W2P3 (P-6m2) | rev-vdW-DF2 | mean atomic volume: 15.7 Å³/atom
AgHgPO₄ (Pc, No. 7) | DFT (PBEsol) | modulus of rigidity (Hill average): 12.11 GPa | isotropic Young's modulus in the Voigt–Reuss–Hill (VRH) scheme: 33.20 GPa | isotropic Poisson ratio (VRH): 0.371 | longitudinal sound velocity vl (polycrystalline): 3.082 km/s | transverse elastic wave velocity in the polycrystal: 1.397 km/s | θD from the mean sound velocity: 188.4 K
HfTeH₂ (R3m, No. 160) | r2SCAN meta-GGA (remark: without LO-TO splitting) | highest optical phonon frequency at Γ: 1269 cm⁻¹
rhombohedral S (R-3) | rVV10 | mean atomic volume: 23.1 Å³/atom; vs expt.: volume 24.10 Å³/atom (diffraction)
intermetallic CoNi₂Ga (P4/mmm, No. 123), under uniaxial strain of -1% in the [001] direction | r2SCAN meta-GGA | mean atomic volume: 11.3 Å³/atom
Ra2ZnTeO6 (Fm-3m) | r2SCAN meta-GGA | me*: 0.20 m₀
MgBeZn₄S₆ (magnesium beryllium zinc sulfide) (P3m1, No. 156) | DFT (PBEsol) | mean atomic volume: 18.9 Å³/atom
intermetallic RuAl₄ (P-6m2, No. 187) | r2SCAN meta-GGA | theoretical density: 4.558 g/cm3 | average nearest-neighbor distance: 2.672 Å | unit-cell edge length a: 2.865 Å | cell parameter along the c axis: 21.42 Å | mean distance between the ruthenium site and the 12 closest atoms: 2.699 Å